## monoclinic Y3BiTe2 (C2/m, no. 12)
r²SCAN results
density of states within about 0.4 eV of the Fermi energy: 0.481 states/eV per atom
modulus of rigidity (Hill average): 31.27 GPa
polycrystalline Young's modulus (Hill): 80.44 GPa
Hill-averaged Poisson ratio: 0.286
polycrystalline longitudinal sound velocity: 3.939 km s⁻¹
shear sound speed (polycrystalline): 2.156 km s⁻¹

## NbReS2Te2 (Imm2), neutral Te vacancy (next to 2 Nb and 1 Re), 36-atom cell
SCAN+rVV10 results
density of states within about 0.4 eV of the Fermi energy: 0.484 states/eV per atom

## rhombohedral Ti3Ni4 (R-3, no. 148), substitutional Zr impurity at the Ni site (8-fold site), 6.25% Zr
HSE results
density of states within about 0.4 eV of the Fermi energy: 0.579 states/eV per atom

## CsCl-type LaTl
r²SCAN+SOC results
density of states within about 0.4 eV of the Fermi energy: 0.801 states/eV per atom

## Sc2IrAg (P4/mmm), Co substituting for Ir, 1 in 8
GGA-PBEsol results
density of states within about 0.4 eV of the Fermi energy: 0.646 states/eV per atom

## tetragonal Y2Ir3PtSi4 (P-4m2, no. 115), neutral Y vacancy, 30-atom cell
r²SCAN+D3(BJ) results
density of states within about 0.4 eV of the Fermi energy: 0.450 states/eV per atom

## monoclinic In3Ti2SnO6 (C2/m, no. 12)
HSE results
remark: doubtful: the cell isn't fully relaxed
density of states within about 0.4 eV of the Fermi energy: 0.151 states/eV per atom
spin polarisation of the electronic states near the Fermi level: 52.72 %
Γ-point frequency of the computational cell's topmost phonon branch: 600.9 cm^-1
largest local spin magnetic moment μ_spin: 0.955 μB
mixing enthalpy with respect to R-3m InSnO2 and R-3m InTiO2: -113.6 meV atom⁻¹

## monoclinic Ni3Sb2As2 (P2_1/c, no. 14), substitutional Co impurity at the Ni site (8-fold site), 1 in 12
r²SCAN+rVV10 results
density of states within about 0.4 eV of the Fermi energy: 0.484 states/eV per atom

## rhombohedral Ti3VCN3 (R3m, no. 160)
r²SCAN results
density of states within about 0.4 eV of the Fermi energy: 0.422 states/eV per atom

## TiTa5Al2C4 (P3m1)
HSE12 results
density of states within about 0.4 eV of the Fermi energy: 0.188 states/eV per atom

## HfCuZn (P31m), Cd substituting for Cu (next to 6 Hf and 3 Zn), 1 in 9
HSE results
density of states within about 0.4 eV of the Fermi energy: 0.445 states/eV per atom

## tetragonal CaLaSe2 (P4/mmm, no. 123), neutral La vacancy, 32-atom cell
GGA-PBEsol results
density of states within about 0.4 eV of the Fermi energy: 0.290 states/eV per atom

## monoclinic Ta2NbNi3Al6 (Cm, no. 8), neutral Ni vacancy (next to 4 Al, 3 Ni and 4 Ta), 36-atom cell
mBEEF results
density of states within about 0.4 eV of the Fermi energy: 0.635 states/eV per atom

## monoclinic Y5HfP6 (C2/m, no. 12)
LDA results
density of states within about 0.4 eV of the Fermi energy: 0.179 states/eV per atom

## triclinic Mg2Au9 (P-1, no. 2), neutral Au vacancy (site 2 of 5), 33-atom cell
BLYP results
density of states within about 0.4 eV of the Fermi energy: 0.270 states/eV per atom

## rhombohedral La2Rh3Al (R-3m, no. 166), neutral antisite Al on the Rh sublattice, 24-atom cell
MS-B86bl results
density of states within about 0.4 eV of the Fermi energy: 0.516 states/eV per atom

## trigonal Cu2HfAs2 (P-3m1, no. 164)
r²SCAN results
density of states within about 0.4 eV of the Fermi energy: 0.163 states/eV per atom

## tetragonal Pd12Ag3Cu (P4/mmm, no. 123)
r²SCAN+D3(BJ)-ATM results
density of states within about 0.4 eV of the Fermi energy: 0.892 states/eV per atom

## NbPd12Al3 (P4/mmm)
GGA-PBEsol results
density of states within about 0.4 eV of the Fermi energy: 0.550 states/eV per atom

## tetragonal Nb5WGa2 (P-4m2, no. 115)
LAK results
density of states within about 0.4 eV of the Fermi energy: 1.011 states/eV per atom

## A15 trimolybdenum silicide (Pm-3n, no. 223), substitutional Hf impurity at the Mo site, 16.7% Hf
GGA-PBEsol results
density of states within about 0.4 eV of the Fermi energy: 0.463 states/eV per atom

## Ba2Bi2O7 (Imma), Ge substituting for Bi (site 1 of 2), 1 in 8
GGA-PBEsol results
density of states within about 0.4 eV of the Fermi energy: 0.322 states/eV per atom

## orthorhombic TiV2Si6 (C222, no. 21), neutral vanadium vacancy, 36-atom cell
WC results
density of states within about 0.4 eV of the Fermi energy: 0.394 states/eV per atom

## monoclinic WInO4 (P2_1/c, no. 14), substitutional N impurity at the O site (2-fold site), 1 in 16
GGA-PBEsol results
density of states within about 0.4 eV of the Fermi energy: 0.341 states/eV per atom

## tetragonal Rh2AgGa2 (P4/mbm, no. 127), neutral Ag vacancy, 30-atom cell
GGA-PBEsol results
density of states within about 0.4 eV of the Fermi energy: 0.375 states/eV per atom

## rhombohedral perovskite LaCuO3
MS0 results
density of states within about 0.4 eV of the Fermi energy: 0.228 states/eV per atom

## trigonal TiPdTe4 (P-3m1, no. 164)
rev-vdW-DF2 results
density of states within about 0.4 eV of the Fermi energy: 0.589 states/eV per atom

## hexagonal MgFe6Ge6 (P6/mmm, no. 191)
r²SCAN results
density of states within about 0.4 eV of the Fermi energy: 0.452 states/eV per atom
spin polarisation of the electronic states near the Fermi level: -18.43 %
largest local spin magnetic moment μ_spin: 2.452 μB
experimental value: ordered moment 1.59 μB (for Fe, powder neutron diffraction)

## tetragonal IrRh4Al5 (P4/mmm, no. 123), neutral interstitial H atom, 40-atom cell
r²SCAN results
density of states within about 0.4 eV of the Fermi energy: 0.329 states/eV per atom

## orthorhombic SnGe11 (Pmm2, no. 25)
r²SCAN+rVV10 results
density of states within about 0.4 eV of the Fermi energy: 0.030 states/eV per atom

## tetragonal yttrium platinum borocarbide (YPt2B2C) (I4/mmm, no. 139)
r²SCAN+SOC results
density of states within about 0.4 eV of the Fermi energy: 0.297 states/eV per atom

## triclinic In4AsSb3 (P-1, no. 2)
GAM results
density of states within about 0.4 eV of the Fermi energy: 0.571 states/eV per atom